Compound & Symmetry & System & Functional & Remark & Result & measured \\
\hline
ZnCd$_{2}$Te$_{3}$ & Cmc2$_{1}$ & +2% (010) biaxial strain & DFT (PBE) & - & orientationally averaged effective hole mass (harmonic average) 0.166 mₑ; strain energy 5.292 meV per atom; mean biaxial stress (tension positive) 1.181 GPa & - \\
Pb$_{3}$GeSSe$_{2}$Te & - & nanosheet, -0.75% uniaxial strain along the shortest lattice vector & DFT (PBE) & - & lattice parameter a 4.302 Å; b lattice parameter 8.745 Å; average distance from each atom to its closest neighbor 2.755 Å; thickness t measured between outermost atomic centres 3.158 Å; shortest Pb nearest-neighbour distance 2.800 Å; in-plane transverse strain 0.473 % & - \\
Ag$_{7}$Li & Fm$\bar{3}$m & - & MACE-MPA-0 (machine-learned potential) & - & atomic volume 18 Å³ per atom & - \\
TiO2 & P3221 & +1.6% biaxial strain in the (0001) plane & DFT (PBEsol) & doubtful: it includes the strain energy of another functional's geometry & strain energy 4.118 meV per atom & - \\
In$_{4}$NPAs$_{2}$ & Pm & - & PBEsol+D3 & - & atomic volume 24 Å³ per atom & - \\
Zn$_{2}$PdTi & Fm$\bar{3}$m & +2.4% axial strain along [110] at fixed cross-section & DFT (PBEsol) & - & average DOS within approximately ±0.2 eV of the Fermi level 0.522 states/eV per atom; average Fermi velocity 3.075 10⁵ m/s; strain energy 5.735 meV per atom; longitudinal stress in uniaxial tension (+) or compression (−) 5.831 GPa & - \\
Cd3HgTe4 & Pm & - & PBE+D3(BJ) & - & enthalpy of formation -0.3 eV per atom & - \\
Al$_{5}$NP$_{2}$As$_{2}$ & R3m & - & r2SCAN meta-GGA & - & enthalpy of formation -0.6 eV per atom & - \\
AlTlSb$_{2}$ & P$\bar{4}$m2 & - & DFT (PBEsol) & - & frequency of the lowest Γ-point optical mode (negative values denote imaginary frequencies) 34.48 1/cm & - \\
WC & P6$_{3}$mc & - & DFT (PBE) & doubtful: it includes the strain energy of another functional's geometry & enthalpy of formation 0.4 eV per atom & WC (simple hexagonal metal sublattice, P-6m2): formation enthalpy = -41 kJ/mol, or -0.21 eV/atom (298 K) \\
CuO & P4$_{2}$/mmc & - & r2SCAN meta-GGA & - & atomic volume 11 Å³ per atom & CuO (C2/c): volume = 10.11 Å³/atom (diffraction) \\
V6Ir7Ga8Al8 & I4mm & - & DFT (PBE) & - & total magnetic moment per atom 0.3 μ_B/atom & - \\
Ni$_{3}$Co & P6$_{3}$/mmc & - & PET-OMat-S (machine-learned potential) & - & enthalpy of formation 0.0 eV per atom & - \\
rock-salt VC & - & -1.6% (001) biaxial strain & r2SCAN meta-GGA & - & atomic volume 9 Å³ per atom & unstrained VC (Fm-3m): volume = 9.14 Å³/atom (diffraction) \\
Sc$_{2}$O$_{3}$ & P$\bar{3}$m1 & +3.6% axial strain in the [11$\bar{2}$0] direction & BLYP & - & calculated bandgap energy 3.5 eV & unstrained Sc2O3 (Ia-3): band gap = 5.7 eV \\
oldhamite (CaS) & - & -1.2% (111) biaxial strain & DFT (PBE) & - & strain energy 2.442 meV per atom; mean biaxial stress (tension positive) -1.410 GPa & - \\
cubic TiPbO$_{3}$ & - & - & DFT (PBE) & - & shear modulus (VRH average) 91.01 GPa; Hill Young's modulus E$_{H}$ 232.5 GPa; C$_{11}$ 285.4 GPa; C$_{12}$ 118.2 GPa; C$_{44}$ 96.35 GPa & C11 = 234 GPa (cubic paraelectric, 783 K), C44 = 62 GPa (cubic paraelectric, 783 K); TiPbO3 (P4mm): Young's modulus = 81 GPa (298 K) \\
SnCo$_{2}$Si & Imm2 & -1% (100) biaxial strain & r2SCAN meta-GGA & - & average DOS within approximately ±0.4 eV of the Fermi level 0.538 states/eV per atom & - \\
BiSbSe$_{3}$ & R3m & - & PET-OMAD-S+D3(BJ) (machine-learned potential) & - & frequency of the lowest Γ-point optical mode (negative values denote imaginary frequencies) 52.42 1/cm & - \\
Ta2NbCN2 & Amm2 & - & r2SCAN+rVV10 & - & average DOS within approximately ±0.2 eV of the Fermi level 0.211 states/eV per atom & - \\
Ga$_{3}$PAs$_{2}$ & Cm & -1% axial strain in the [010] direction & GFN1-xTB (tight binding) & - & atomic volume 23 Å³ per atom & - \\
PdAuSn8 & C222 & +1.6% biaxial strain in the (010) plane & PET-MAD-S 1.6 (machine-learned potential) & - & atomic volume 25 Å³ per atom & - \\
LaKC$_{2}$O$_{6}$ & Cm & +1.5% (001) biaxial strain & PET-MAD-S 1.6 (machine-learned potential) & - & atomic volume 14 Å³ per atom & - \\
InCu$_{2}$LaO$_{4}$ & C2/m & +2% (001) biaxial strain & SevenNet-0 (machine-learned potential) & without LO-TO splitting & top zone-centre optical mode 629 1/cm & - \\
GdNaO$_{2}$ & I4$_{1}$/amd & (001) in-plane biaxial strain of +3%, no out-of-plane cell relaxation & PET-OMat-S (machine-learned potential) & - & frequency of the lowest Γ-point optical mode (negative values denote imaginary frequencies) 84.60 1/cm & - \\
Ni$_{6}$MoW & P$\bar{6}$m2 & - & MACE-MPA-0 (machine-learned potential) & - & atomic volume 12 Å³ per atom & - \\
Tl$_{6}$SiGeF$_{14}$ & Cmmm & +2.4% (100) biaxial strain & r2SCAN meta-GGA & - & calculated E$_{g}$^dir 3.869 eV & - \\
ZrNb3Al2C2 & P3m1 & - & SCAN & - & average DOS within approximately ±0.2 eV of the Fermi level 0.371 states/eV per atom & - \\
In$_{2}$Cu$_{2}$AuNi & P3m1 & - & BLYP & - & average DOS within approximately ±0.2 eV of the Fermi level 0.311 states/eV per atom & - \\
PbCuBaO$_{4}$ & I4mm & +0.75% (100) biaxial strain & DFT (PBEsol) & doubtful & lattice strain Δd/d$_{0}$ of the (100) planes -0.510 % & - \\
PdAgNaH$_{4}$ & P4/nmm & - & r2SCAN meta-GGA & doubtful: it includes the strain energy of another functional's geometry & total energy with respect to the I$\bar{4}$m2-ordered phase -4.288 meV per atom & - \\
Al$_{5}$Mo & P6$_{3}$22 & - & optB86b-vdW & - & average DOS within approximately ±0.4 eV of the Fermi level 0.202 states/eV per atom & - \\